Calculations on Ba2HfF8 [Pnma] with hybrid DFT (HSE06) yield an average volume per atom of 15.1 Å3/atom. Calculations on magnesium hydroxyfluoride [P21/m] with vdW-DF3-opt2 yield an average volume per atom of 10.0 Å3/atom. As measured, Mg(OH)F (Pnma) has a volume of 9.10 Å³/atom (diffraction). Calculations on cubic AgMgF3 with DFT-PBE yield an average volume per atom of 12.7 Å3/atom. Calculations on MgHg [Pm-3m] with DFT (r2SCAN) yield an average volume per atom of 20.5 Å3/atom. Experimentally, it has a volume of 20.35 Å³/atom (diffraction). Calculations on LiTl2Br6 [P-1] with DFT (r2SCAN) yield an average volume per atom of 31.5 Å3/atom. Calculations on LiFe4S5 [P2/c] with DFT (r2SCAN) yield an average volume per atom of 19.9 Å3/atom. Calculations on Pd2S3Cl [C2/m] with r2SCAN+rVV10 yield an average volume per atom of 19.7 Å3/atom. Calculations on RbYO2 [R-3m] with hybrid DFT (HSE06) yield an average volume per atom of 17.1 Å3/atom. With DFT (r2SCAN), we obtain for CaY2Co2Ni7 [R-3m] an average volume per atom of 14.3 Å3/atom. Calculations on tetragonal RbCrF3 perovskite [I4/mcm] with r2SCAN+U yield an average volume per atom of 15.3 Å3/atom. Calculations on Hf2ReRu3Si2 [Pn-3m] with DFT-PBE yield an average volume per atom of 15.0 Å3/atom. Calculations on lutetium(III) telluride [R-3m] with HSE06+D3 yield an average volume per atom of 31.0 Å3/atom. Calculations on KVMoF6 [P4/nmm] with r2SCAN+U yield an average volume per atom of 15.7 Å3/atom. With DFT (r2SCAN), we obtain for Y2NiVO6 [P21/c] an average volume per atom of 11.0 Å3/atom. With DFT-PBE, we obtain for YNiGa2 [Cmcm] an average volume per atom of 17.5 Å3/atom. Experiment gives YNiGa2 (Cmcm) a volume of 17.18 Å³/atom (diffraction). With DFT (r2SCAN), we obtain for YNiIr4 [P6/mmm] an average volume per atom of 16.4 Å3/atom.